First-principles data

- In3 S4 (Cmmm), keeping the Sc3S4 lattice: PBEsol computed band gap 0.0 eV
- Mn1 N3 Sr3 (P6_3/m), NSP calculation: mBEEF computed band gap 0.0 eV
- Mo1 S4 W1 (Amm2): rev-vdW-DF2 computed band gap 1.0 eV [experimental value: Mo1 S4 W1 (alloy, P63/mmc): band gap 1.4 eV (photoluminescence at ambient conditions)]
- Au8 Mo1 (I4/mmm): MS0 computed band gap 0.0 eV
- Br7 Nb3 Te1 (P3m1): r2SCAN+rVV10 computed band gap 0.9 eV
- NaH3NBr (P21): OFR2 computed band gap 4.3 eV
- PdIn (Pm-3m), -1.5% biaxial strain in the (111) plane: PBEsol computed band gap 0.0 eV [experimental value: unstrained PdIn (B2, Pm-3m): band gap 0 eV (a metal, no gap)]
- Cd4 Mg4 Se7 Te1 (Pmm2): HSE06 computed band gap 2.2 eV
- Ga1 Ge2 Ni9 (I4/mmm), 67% unlike-species pairs, I4/mmm ordering: N12 computed band gap 0.0 eV
- S3 W1 (Pbcn): LDA+SOC computed band gap 0.6 eV
- Au5 Cr3 (Cmmm), pressure: 6 GPa: HSE06 (remark: not the ground state) computed band gap 0.0 eV
- C12H10CuN12 (P-1), +1.5% biaxial strain in the (001) plane: PBE0-1/3 computed band gap 5.7 eV
- Ga3VO7 (R3m): HSE06 computed band gap 5.1 eV
- Ag1 Li2 Na1 Rb4 Te4 (I-42m): HSE06 computed band gap 2.5 eV
- Ag1 Ir2 Rh3 (P3m1), +1.5% uniaxial deformation along [0001], cell otherwise fixed: SCAN computed band gap 0.0 eV
- wurtzite GaAs, +1.5% equibiaxial strain in (11-20): TASK computed band gap 1.2 eV [experimental value: unstrained GaAs (zincblende, F-43m): band gap 1.42 eV (297 K, earlier measurement quoted from literature)]
- Mg2CuGaSe4 (C2): ωB97X computed band gap 6.7 eV
- Al1 Li2 (Cmcm), keeping the Ti2Al lattice: HSE06 computed band gap 0.0 eV
- In3 S4 Se2 Y3 (P1): GW (G0W0 from r2SCAN) computed band gap 1.4 eV
- cubic Laves phase LaFe2: mBEEF computed band gap 0.0 eV
- Al2 Co1 Pt1 (P2_1): mBEEF computed band gap 0.0 eV
- wurtzite ZnO, +2.4% equibiaxial strain in (10-10): HSE06 computed band gap 2.3 eV [experimental value: unstrained ZnO (P63mc): band gap 3.3 eV (298 K)]
- Co3 Cu2 Pt2 (C2/m): HSE03 computed band gap 0.0 eV
- Si1 Zr2 (Pnma), +2.4% equibiaxial strain in (001): PBEsol computed band gap 0.0 eV [experimental value: unstrained Si1 Zr2 (tetragonal, I4/mcm): band gap 0 eV (metallic, no gap)]